ordered Sc0.6In0.2Al0.2N (R3m, #160) was studied in MS2, where its volume equals 11 Å³/atom. Measurements on Au2BaP4 (Fddd) find a volume of 22.54 Å³/atom (293 K, diffraction). Au2BaP4 (Fddd, #70) was studied in HSE06, where its volume equals 23 Å³/atom. In experiments on IF5 (C2/c) at ambient pressure, the volume is 15.91 Å³/atom (diffraction). IF5 (Cmc21) (at 3 GPa) was studied in HSE06+D3, where its volume equals 14 Å³/atom. Within LAK, CrTa3Zr2 (R-3m, #166) (+2.4% uniaxial deformation along [1-100]) is found to have a volume of 20 Å³/atom.